| Crystal | Space group | System | Functional | Remark | Result | expt. |
|---|---|---|---|---|---|---|
| CdSeTe₅Zn₅ | P3m1 | - | r2SCAN+D3(BJ) | - | hole effective mass (harmonic mean over directions) 0.343 m_e | - |
| InGa3Al2N6 | Cm | - | DFT (PBE) | - | longitudinal acoustic velocity (polycrystalline average) 7.460 km/s; shear sound speed (polycrystalline) 4.238 km/s; θ_D from the mean sound velocity 612.1 K | - |
| β-indium triiodide | - | -3% biaxial strain parallel to (001) | DFT-LDA | - | energy difference ΔE with respect to the unstrained lattice 4.861 meV/atom; average in-plane normal stress (+ tensile, − compressive) -0.708 GPa | - |
| HfN₃Zr₂ | P2/m | - | r2SCAN meta-GGA | - | electronic DOS in a window of about ±0.4 eV centered on the Fermi energy 0.307 states/eV per atom | - |
| beta-trisilicon tetranitride | P6₃/m | (0001) in-plane biaxial strain of +2%, no out-of-plane cell relaxation | HSE06@PBE | - | theoretical direct gap E_g,dir 5.840 eV | unstrained Si3N4 (cubic spinel, Fd-3m): band gap = 4.8 eV (powder, soft X-ray absorption and emission spectroscopy) |
| AsCa₄KO₃ | P-6m2 | -3% biaxial strain parallel to (10-10) | DFT (PBE) | - | theoretical direct gap E_g,dir 1.573 eV | - |
| STeZn₂ | P3m1 | [1-100] axis strained uniaxially by -1.5% | DFT (PBEsol) | doubtful: the gap is so narrow that the bands may be crossed or inverted | theoretical direct gap E_g,dir 0.117 eV | - |
| GeO₈SiSn₂ | P2/m | (001) in-plane biaxial strain of +4.5%, no out-of-plane cell relaxation | MS2 | - | theoretical direct gap E_g,dir 0.783 eV | - |
| CdHgO₂ | P4/mmm | [100] axis strained uniaxially by +1.5% | DFT (PBEsol) | - | cell parameter along the c axis 4.737 Å; calculated density 10.45 g cm⁻³; average nearest-neighbor distance 2.369 Å; d_min(Cd–first shell) 2.369 Å; first-shell Cd bond distance (max.) 2.406 Å; average transverse strain -0.584 % | - |
| TaC (tantalum(IV) carbide) | P-6m2 | using the MoC cell parameters | PET-MAD-S 1.6 (machine-learned potential) | - | min. optical phonon freq. at Γ (imag. as negative) 504.3 cm-1 | - |
| InNaO | P4/mmm | - | DFT (PBEsol) | - | atomic volume 16.6 Å³/atom | - |
| FeNi₆Pt | P4/mmm | - | r2SCAN meta-GGA | - | magnetization M 0.97 μ_B/atom | - |
| RbK5Cl6 | C2/m | - | DFT (PBE) | doubtful: it includes the strain energy of another functional's geometry | formation energy per atom -1.99 eV/atom | - |
| V2MoS6 | P42/mnm | - | DFT (PBEsol) | - | atomic volume 17.2 Å³/atom | - |
| Hg2ZnTe3 | C2 | - | r2SCAN+D3(BJ) | doubtful | mean clamped-ion dielectric constant 11.14; long-wavelength index of refraction (isotropic average) 3.338 | - |
| CsCl-type ruthenium monosilicide | Pm-3m | +2.4% shear, axes [001] and [110] | DFT (PBE) | - | energy difference ΔE with respect to the unstrained lattice 1.240 meV/atom; shear stress component 1.483 GPa | - |
| AgCoPdPt | Pmmm | - | PET-OMat-S (machine-learned potential) | - | min. optical phonon freq. at Γ (imag. as negative) 103.8 cm-1 | - |
| CoPtRuSi₆ | Imm2 | - | DFT (PBE) | - | electronic DOS in a window of about ±0.2 eV centered on the Fermi energy 0.215 states/eV per atom | - |
| Hg4S2SeTe | P3m1 | on the lattice of Cd4S2SeTe | DFT (PBE) | without LO-TO splitting | highest phonon wavenumber at q = 0 (without LO–TO splitting) 256 cm-1 | - |
| CaZn2PAs | P2/m | - | PET-MAD-S 1.6 (machine-learned potential) | without LO-TO splitting | highest phonon wavenumber at q = 0 (without LO–TO splitting) 287 cm-1 | - |
| Tb2Fe2Cd | P4/mbm | - | DFT (PBE) | - | formation energy per atom -0.07 eV/atom | - |
| Ir₂MgO₄ | Fd-3m | +1% biaxial strain parallel to (001) | DFT (PBEsol) | - | calculated density 9.618 g cm⁻³; average nearest-neighbor distance 2.057 Å; d_min(O–first shell) 2.051 Å; first-shell O bond distance (max.) 2.076 Å; out-of-plane strain normal to (001) -1.410 % | - |
| WMoTe4 | P-6m2 | +1.6% biaxial strain in the (0001) plane, other dimensions held | rev-vdW-DF2 | doubtful | energy difference ΔE with respect to the unstrained lattice 5.782 meV/atom | - |
| WMoO6 | P4cc | - | DFT (PBEsol) | - | unit-cell parameter a 5.197 Å; cell parameter along the c axis 7.949 Å; calculated density 5.813 g cm⁻³; average nearest-neighbor distance 1.815 Å; d_min(O–first shell) 1.715 Å; first-shell O bond distance (max.) 1.901 Å | - |